Computed values

rhombohedral AgF₂H (space group R3̄m), neutral vacant fluorine site (Va(F)), 32-atom supercell | r2SCAN meta-GGA (remark: doubtful: the moment doesn't fit the electron count, so bands are partly filled on this k-mesh) | total magnetization of the cell 0.774 Bohr magnetons | largest on-site spin moment 0.097 Bohr magnetons
trigonal Sr₃PtGa₃Ge₂ (space group P31m), neutral vacant strontium site (Va(Sr)), 27-atom simulation cell, with respect to the elemental phases | r2SCAN+rVV10 | defect formation enthalpy ΔH_f 3.09 eV
tetragonal ordered Cs₀.₅K₀.₅InPb (space group P4mm), neutral cesium on the potassium site (Cs(K)), 24-atom supercell | r2SCAN meta-GGA | mean radial displacement of the defect's first coordination shell (positive outward) 0.015 Å | largest atomic shift in the host crystal 0.055 Å
orthorhombic Ca₂Cu₂Ga (space group Immm), (100) surface plane, film thickness 8.5 Å | DFT-LDA (remark: doubtful) | density of electronic states g(E) within roughly 0.2 eV on either side of the Fermi level 0.479 states/eV per atom
Sn2TiO4 (space group P42/mbc), W substituting for Ti, 1 in 4 | optB88-vdW | largest on-site spin moment 0.000 Bohr magnetons
trigonal TiSn₃S₂Se₆ (space group P3m1), zirconium incorporated on the titanium sublattice (Zr(Ti)), 1 out of 4 | r2SCAN+rVV10 | substitution energy E_sub -0.97 eV
stannite-type CZTS, arsenic incorporated on the copper sublattice (As(Cu)), 1 out of 10 | DFT (PBEsol) | substitution energy E_sub 2.68 eV
tetragonal ordered LaPd₂Ge₁.₅Si₀.₅ (space group P4̄m2), neutral vacant palladium site (Va(Pd)) (site 1 of 3), 30-atom simulation cell, with respect to the elemental phases | optB88-vdW (remark: doubtful: it includes the strain energy of another functional's geometry) | defect formation enthalpy ΔH_f 1.53 eV
NiCu3 (space group I4/mmm), (100) surface, 3.6 Å film | DFT (PBEsol) | surface energy 2.08 J/m²
orthorhombic CrZrTaC₃ (space group Imm2), (010) surface plane, film thickness 6.7 Å | r2SCAN meta-GGA | density of electronic states g(E) within roughly 0.2 eV on either side of the Fermi level 0.307 states/eV per atom | near-E_F spin polarization 35.71 % | largest on-site spin moment 2.376 Bohr magnetons
AuCu2 (space group P63/mmc) | vdW-DF3-opt1 | density of electronic states g(E) within roughly 0.4 eV on either side of the Fermi level 0.316 states/eV per atom
tetragonal Cu₄Zn₅ (space group I4/mmm) | OFR2 (remark: doubtful: it includes the strain energy of another functional's geometry) | enthalpy of formation -0.07 eV atom⁻¹
monoclinic Ba₂Pd₆SnSb (space group C2/m), neutral vacant palladium site (Va(Pd)) (site 1 of 2), 30-atom supercell | r2SCAN meta-GGA | mean radial displacement of the defect's first coordination shell (positive outward) -0.020 Å | largest atomic shift in the host crystal 0.117 Å
rhombohedral ordered Hg₀.₂Zn₀.₈S₀.₈Se₀.₂ (space group R3m), gallium incorporated on the mercury sublattice (Ga(Hg)), 1 out of 4 | HLE16 (remark: doubtful: the moment doesn't fit the electron count, so bands are partly filled on this k-mesh) | total magnetization of the cell 0.780 Bohr magnetons | largest on-site spin moment 0.304 Bohr magnetons
monoclinic Pb₃Zn₂S₂Te₃ (space group Cm), neutral vacant tellurium site (Va(Te)) (site 2 of 3), 30-atom simulation cell, with respect to the elemental phases | r2SCAN meta-GGA | defect formation enthalpy ΔH_f 1.60 eV
ZrRuAl (space group P31m), neutral Zr-on-Al antisite, 27-atom cell | DFT (PBEsol) | density of electronic states g(E) within roughly 0.4 eV on either side of the Fermi level 0.664 states/eV per atom
In4AlAs3Sb2 (space group R3m), (11-20) surface, 4.4 Å film | HSE06 hybrid DFT (remark: doubtful: it includes the strain energy of another functional's geometry) | surface energy 0.37 J/m²
orthorhombic LaTaN₂O (space group Pmc2₁), (010) surface plane, film thickness 11.3 Å | HSE06 hybrid DFT | calculated E_g 2.43 eV [experimental value: bulk LaTaN2O (alloy, C2/m): band gap 1.9 eV (optical measurement)]
Mg2Zn3Se5 (space group I-4m2), (100) surface, 8.1 Å film | HISS | calculated minimum direct energy gap 3.588 eV
monoclinic SrYO (space group C2/m), (001) surface plane, film thickness 7.8 Å | HSE06 hybrid DFT (remark: doubtful: it includes the strain energy of another functional's geometry) | surface energy 0.60 J/m²
Mg3BN3 (space group P4/mmm), neutral B interstitial, 56-atom cell | HSE06 hybrid DFT | calculated E_LUMO − E_HOMO 1.004 eV | total magnetization of the cell 1 Bohr magnetons | largest on-site spin moment 0.071 Bohr magnetons
monoclinic Ti₃SnO₈ (space group P2), sulfur incorporated on the oxygen sublattice (S(O)) (site 2 of 4), 1 out of 16 | HSE06 hybrid DFT | substitution energy E_sub 4.56 eV
orthorhombic VBr₂I (space group Cmcm) | r2SCAN+D3(BJ) (remark: doubtful: the cells may differ in a second way, such as a distortion that only some of them made, so their differences needn't come from the stated change) | density of electronic states g(E) within roughly 0.4 eV on either side of the Fermi level 0.403 states/eV per atom | near-E_F spin polarization 98.83 %
monoclinic BeAs₂ (space group C2/c), antimony incorporated on the arsenic sublattice (Sb(As)) (site 2 of 5), 1 out of 16 | r2SCAN meta-GGA | unit-cell edge length a 10.78 Å | lattice parameter b 10.79 Å | c 8.409 Å | avg. dopant–NN distance (4 neighbors) 2.498 Å | ΔV/V (per-atom volumes) 2.253 %
Pu2O3 (space group P-3m1), (10-11) surface, 8.5 Å film | vdW-DF2 | total magnetic moment per atom 1.97 μB per atom
Ni2AuGa, (100) film, about 9 Å thick (on the ordered crystal's own axes), with Pt for the outermost Ni | HSE06 hybrid DFT | density of electronic states g(E) within roughly 0.2 eV on either side of the Fermi level 0.315 states/eV per atom
tetragonal MgPd₅Al₄ (space group P4/mmm), (110) surface plane, film thickness 4.3 Å | DFT (PBEsol) (remark: doubtful) | density of electronic states g(E) within roughly 0.2 eV on either side of the Fermi level 0.456 states/eV per atom
monoclinic NaLiCaBr₄ (space group Cm) | PET-OMat-S (machine-learned potential) | VRH shear modulus G 5.39 GPa | Young's modulus (Voigt–Reuss–Hill average) 13.92 GPa | highest Γ-point phonon frequency of the simulation cell 250.1 cm⁻¹ | formation energy referenced to the C2/m phases of Li₂CaBr₄ and Na₂CaBr₄ 13.70 meV per atom | Poisson's ratio (Voigt–Reuss–Hill average) 0.292 | longitudinal wave velocity of the polycrystalline aggregate 2.466 km s⁻¹
cubic hafnium(IV) nitride (space group I4̄3d), zinc incorporated on the hafnium sublattice (Zn(Hf)), 16.7% Zn doping | HSE06 hybrid DFT | calculated largest E_g near the Fermi energy 2.330 eV | calculated E_LUMO − E_HOMO 0.000 eV [experimental value: undoped Hf3N4 (I-43d): band gap 2.05 eV (soft X-ray absorption and emission spectroscopy)]
monoclinic In₂Ga₂SnO₈ (space group C2/m) | SCAN0 | calculated largest E_g near the Fermi energy 4.318 eV | calculated E_LUMO − E_HOMO 4.318 eV
Sc3BiSe4S2 (space group P21/m) | HSE06 hybrid DFT | calculated E_g 2.04 eV
Ga4AlP4As (space group I-4m2), (100) surface, 5.8 Å film | HSE12 | calculated E_g 1.17 eV